compound	symmetry	system	theory	volume [Å³ per atom]	lab value
L12 PtFe$_{3}$	Pm$\bar{3}$m, No. 221	(110) in-plane biaxial strain of +2.4%	r2SCAN+rVV10	13.1	unstrained PtFe3 (Pm-3m): volume 12.97 Å³/atom (diffraction)
Zn$_{2}$W$_{2}$NbTa$_{3}$	I4mm, No. 107	-	DFT (PBEsol)	16.1	-
Al$_{2}$MgTe$_{4}$	I422, No. 97	-	DFT (r2SCAN)	30.4	-
VTaCaO$_{6}$	Cm, No. 8	-	AM05+U	16.4	-
Zn$_{3}$MnTe$_{4}$	P$\bar{4}$2m, No. 111	-	DFT (r2SCAN)	29.3	-
AlMoTiN	P$\bar{6}$m2, No. 187	-	MS2	13.0	-
beta-B$_{2}$O$_{3}$	-	-	DFT (r2SCAN)	7.4	B2O3 (P3121): volume 9.05 Å³/atom (diffraction)
Ca$_{8}$N$_{2}$P$_{2}$TeSe	Amm2, No. 38	-	MACE-MPA-0 (machine-learned potential)	23.7	-
chalcopyrite AlCuS$_{2}$	-	-	mBEEF	18.5	volume 18.57 Å³/atom (diffraction)
NaPtO6I	P312	-	DFT (PBEsol)	13.3	-
Ta2FeCoNi4	Cmmm	-	DFT (PBEsol)	11.9	-
MgBa$_{2}$TeO$_{6}$	Fm$\bar{3}$m, No. 225	-	DFT (PBEsol)	13.3	-
AlCdAgTe$_{3}$	Cm, No. 8	-	DFT (r2SCAN)	32.3	-
Zn$_{2}$AuCa	R3m, No. 160	-	PET-MAD-S 1.6 (machine-learned potential)	20.9	-
Al$_{2}$Ga$_{3}$AsSb$_{4}$	Imm2, No. 44	-	hybrid DFT (HSE06)	27.8	-
Zr3N2	R-3m	at 4.5 GPa	DFT (r2SCAN)	14.2	-
RbCsHOCl	P1, No. 1	-	DFT (PBEsol)	26.3	-
ZnAu	P2$_{1}$3, No. 198	-	DFT (r2SCAN)	15.9	ZnAu (Pm-3m): volume 15.48 Å³/atom (diffraction)
CrNbN	P4/nmm, No. 129	+1% [001] uniaxial strain	r2SCAN+SOC	11.2	unstrained CrNbN (P4/nmm): volume 11.36 Å³/atom (diffraction)
Zn$_{4}$Au$_{2}$PtRh$_{5}$	I4/mmm, No. 139	-	HISS	14.2	-
ZnSnS$_{2}$	C2, No. 5	-	TM	22.2	-
Sr2ZnPBi	P21/m	-	PET-OMAD-S+D3(BJ) (machine-learned potential)	28.3	-
Zr4TiGa	P4/mmm	-	DFT (r2SCAN)	20.9	-
FeIr$_{4}$	R$\bar{3}$m, No. 166	-	DFT (PBEsol)	13.6	-